[r²SCAN+rVV10] InZnAgSe3 in No. 122: heat of formation = -0.59 eV/atom
[r²SCAN+rVV10] Sc5Al2Ge2 in Pnma, (010) surface: work function = 4.69 eV
[DFT-r2SCAN] Ga3FeSc in No. 221 (remark: the magnetic order is undecided): maximum local magnetic moment = 2.27 Bohr magnetons, saturation magnetic polarisation J_s = 0.00 T, magnitude of the spin polarization at the Fermi level = 0.00 %, ferromagnetic stabilization energy relative to the lowest competing magnetic order = -168 meV per magnetic atom
[DFT-HSE06] TlKGeTe5 in No. 140: calculated smallest valence-to-conduction band separation at the same k-point = 0.37 eV, calculated SOC-corrected band gap = 0.26 eV
[r²SCAN+rVV10] Rb2SiTe5 in I4/mcm: shear elastic modulus = 11 GPa, Young's modulus E = 27 GPa
[DFT-r2SCAN] Ga3Hf10Sb3 in No. 189: V/N = 20.5 A^3/atom
[DFT-r2SCAN] Sn4Tb3Li4 in No. 71: V/N = 22.3 A^3/atom
[DFT-HSE06] Ga2AlAsTe3 in Cm: calculated energy band gap = 1.26 eV
[an estimate of Ce³⁺'s light (r²SCAN+U ΔSCF and a learned potential's force constants, scaled to measurement)] Sc4SrSi5O17 in No. 11: estimated Ce³⁺ 5d→4f emission energy = 3.46 eV
[DFT-HSE06] AuErSrTe3 in No. 63 (remark: 4f levels left out): calculated smallest valence-to-conduction band separation at the same k-point = 1.46 eV
[r²SCAN+rVV10] BiYTe3 in No. 160: V/N = 34.5 A^3/atom
[r²SCAN+U] (2-11)-oriented Mg2Fe2Ti2VO24P5 surface in No. 1: γ_surf = 0.66 J m⁻²
[RPBE] (001)-oriented Pd7Se4 surface in No. 18: energy of hydrogen adsorption with the revised Perdew–Burke–Ernzerhof (RPBE) functional = -0.04 eV
[DFT-r2SCAN] Cu3Au-type Pd3Mn: surface energy of the most stable facet and termination = 1.63 J m⁻², work function Φ for the most stable facet and termination = 4.93 eV
[DFT-r2SCAN] Be2GeSiN4 in No. 82: net spin moment = 0.00 μB per atom
[r²SCAN+rVV10] Ga12MgY4 in No. 229: shear elastic modulus = 37 GPa, Young's modulus E = 96 GPa
[r²SCAN+rVV10] BiAlCa in No. 129: net spin moment = 0.00 μB per atom
[DFT-r2SCAN] BaPdZn in P63/mmc, (10-12) surface: γ_surf = 0.59 J m⁻²
[DFT-r2SCAN] (0001)-oriented BiIn2Te surface in No. 164: γ_surf = 0.04 J m⁻²
[r²SCAN+U] ZnCu16Sr7O24 in No. 8: net spin moment = 0.00 μB per atom
[r²SCAN+rVV10] Al7CuNa2 in No. 99: K_0 = 60 GPa
[DFT-r2SCAN] yttrium fluoride in No. 165: shear elastic modulus = 59 GPa, Young's modulus E = 154 GPa
[DFT-r2SCAN] Cd2Mg2TeSe3 in No. 5: K_0 = 47 GPa
[r²SCAN+U+rVV10] (010)-oriented nickel tungstate surface in No. 14: γ_surf = 0.95 J m⁻²